First-principles data

formula  space group  system  functional  volume [Å³ per atom]  observed
HfZrSe2Te2  Pm  -  PBE+D3(BJ)  26.5  -
cubic perovskite BaVO3  -  -  LDA  11.6  -
NbGa2  P6222  -  GGA-PBE  17.0  -
CdZn5O6  Cm  -  r²SCAN  12.5  -
TiO2  P42/nmc  -  GGA-PBEsol  9.7  TiO2 (P42/mnm): volume 10.40 Å³/atom (diffraction)
SnGeTi2O8  P3  P = 6 GPa  GGA-PBEsol  17.9  -
Cd2ZnS3  I-4m2  -  SevenNet-l3i5 (machine-learned potential)  24.1  -
PbSnI4  R-3m  -  rev-vdW-DF2  41.7  -
YLuO3  P3m1  -  r²SCAN  12.9  -
sodium bromide  F-43m  -  GGA-PBEsol  34.7  NaBr (Fm-3m): volume 26.65 Å³/atom (305 K, diffraction)
LiBiZr2O6  P4/mmm  -  MACE-MPA-0+D3(BJ) (machine-learned potential)  14.2  -
rock salt scandium monosulfide  -  -  GGA-PBE  17.8  volume 17.23 Å³/atom (diffraction)
Ni3Cu  Pmmm  -  AM05  10.6  -
AsTe  Fm-3m  uniaxially strained by +0.8% along [111]  PBE+D3  26.0  -
Sn2GeSi  P-4m2  -  GGA-PBEsol  27.7  -
RbO4Cl  Cmcm  -  GGA-PBEsol  19.8  RbO4Cl (Pnma): volume 16.82 Å³/atom (diffraction)
BaCoFeAs2  I-4m2  +1% (001) biaxial strain  GGA-PBEsol  19.1  -
VTa2NbC4  Pmm2  -0.75% uniaxial strain along [100]  r²SCAN  10.7  -
Al2PSb  P-4m2  -  MACE-MPA-0 (machine-learned potential)  24.7  -
KRbCu2O3  R-3m  -  r²SCAN  23.9  -
Co3NiFe4  Im-3m  -  EAM (force field)  11.4  -
Ag  Fm-3m  -  LDA  16.3  volume 17.05 Å³/atom (293 K, diffraction)
Ba2HgZnO4  P2  +1.5% biaxial strain in the (100) plane  GGA-PBE  19.3  -
PdNiZn2  Pmmm  -  PET-OMat-S (machine-learned potential)  13.3  -
scandium thiophosphate  I-4  -  PET-OMAD-S (machine-learned potential)  22.1  -
CoFe  Pmm2  -2% (001) biaxial strain  MEAM (force field)  11.2  unstrained CoFe (Pm-3m): volume 11.66 Å³/atom (diffraction)
fluorite-type PtSn2  -  -  AM05  22.3  volume 22.25 Å³/atom (diffraction)
tungsten phosphide  P-6m2  +3% (0001) biaxial strain  PET-OMat-S (machine-learned potential)  15.2  unstrained WP (Pnma): volume 14.39 Å³/atom (diffraction)
Mg4GeSnO8  P3m1  -  MACE-MPA-0 (machine-learned potential)  12.0  -
α-germanium telluride  -  -  GGA-PBE  28.2  GeTe (Fm-3m): volume 27.27 Å³/atom (diffraction)
C9Si7  Pm  -  GFN1-xTB (tight binding)  10.7  -
nickel monosilicide  Pmmn  -  GGA-PBE  11.7  NiSi (Pnma): volume 12.15 Å³/atom (diffraction)